DFT results

Compound	Space group	Theory	Result	lab value
PdThI	P4/nmm	the learned potential PET-MAD, at its own relaxed structure and not DFT's	MLIP-relaxed volume 30.02 Å^3/atom; MLIP formation energy (MLIP-relaxed structures) -0.943 eV/atom; ΔE<sub>MLIP</sub> vs. competing phases (all phases MLIP-relaxed) 225 meV atom⁻¹	-
Zr<sub>3</sub>Sb	Pm-3n	the learned potential PET-MAD, at its own relaxed structure and not DFT's	MLIP-relaxed volume 22.19 Å^3/atom; MLIP formation energy (MLIP-relaxed structures) -0.538 eV/atom; ΔE<sub>MLIP</sub> vs. competing phases (all phases MLIP-relaxed) 48 meV atom⁻¹	-
Ca<sub>3</sub>RhIr<sub>2</sub>Sn<sub>3</sub>	P-62m	the learned potential PET-MAD, at its own relaxed structure and not DFT's	MLIP-relaxed volume 21.52 Å^3/atom; MLIP formation energy (MLIP-relaxed structures) -0.651 eV/atom; ΔE<sub>MLIP</sub> vs. competing phases (all phases MLIP-relaxed) 46 meV atom⁻¹	-
Ti<sub>2</sub>TaAu	P4/mmm	the learned potential PET-MAD, at its own relaxed structure and not DFT's	MLIP-relaxed volume 16.94 Å^3/atom; MLIP formation energy (MLIP-relaxed structures) -0.256 eV/atom; ΔE<sub>MLIP</sub> vs. competing phases (all phases MLIP-relaxed) 52 meV atom⁻¹	-
Li<sub>2</sub>Sb	Cmcm	the learned potential PET-MAD, at its own relaxed structure and not DFT's	MLIP-relaxed volume 19.82 Å^3/atom; MLIP formation energy (MLIP-relaxed structures) -0.620 eV/atom; ΔE<sub>MLIP</sub> vs. competing phases (all phases MLIP-relaxed) 53 meV atom⁻¹	Li2Sb (P-62c): volume 19.83 Å³/atom (diffraction)
AuThN	P4/nmm	the learned potential PET-MAD, at its own relaxed structure and not DFT's	MLIP-relaxed volume 20.86 Å^3/atom; MLIP formation energy (MLIP-relaxed structures) -1.411 eV/atom; ΔE<sub>MLIP</sub> vs. competing phases (all phases MLIP-relaxed) 2 meV atom⁻¹	-
BaBi	Fm-3m	the learned potential PET-MAD, at its own relaxed structure and not DFT's	MLIP-relaxed volume 46.30 Å^3/atom; MLIP formation energy (MLIP-relaxed structures) -0.846 eV/atom; ΔE<sub>MLIP</sub> vs. competing phases (all phases MLIP-relaxed) 276 meV atom⁻¹	-
InNb<sub>2</sub>O<sub>2</sub>I<sub>4</sub>	Pmm2	the learned potential PET-MAD, at its own relaxed structure and not DFT's	MLIP-relaxed volume 28.86 Å^3/atom; MLIP formation energy (MLIP-relaxed structures) -1.223 eV/atom; ΔE<sub>MLIP</sub> vs. competing phases (all phases MLIP-relaxed) 136 meV atom⁻¹	-
HgCd<sub>3</sub>As<sub>2</sub>I<sub>2</sub>	P2<sub>1</sub>	the learned potential PET-MAD, at its own relaxed structure and not DFT's	MLIP-relaxed volume 34.73 Å^3/atom; MLIP formation energy (MLIP-relaxed structures) -0.379 eV/atom; ΔE<sub>MLIP</sub> vs. competing phases (all phases MLIP-relaxed) -5 meV atom⁻¹	-
KTe<sub>3</sub>	Cmcm	the learned potential PET-MAD, at its own relaxed structure and not DFT's	MLIP-relaxed volume 42.45 Å^3/atom; MLIP formation energy (MLIP-relaxed structures) -0.510 eV/atom; ΔE<sub>MLIP</sub> vs. competing phases (all phases MLIP-relaxed) 72 meV atom⁻¹	-
NaAcGeS<sub>4</sub>	P2<sub>1</sub>	the learned potential PET-MAD, at its own relaxed structure and not DFT's	MLIP-relaxed volume 27.13 Å^3/atom; MLIP formation energy (MLIP-relaxed structures) -1.370 eV/atom; ΔE<sub>MLIP</sub> vs. competing phases (all phases MLIP-relaxed) 45 meV atom⁻¹	-
RaIrSb	P2<sub>1</sub>3	the learned potential PET-MAD, at its own relaxed structure and not DFT's	MLIP-relaxed volume 31.42 Å^3/atom; MLIP formation energy (MLIP-relaxed structures) -0.623 eV/atom	-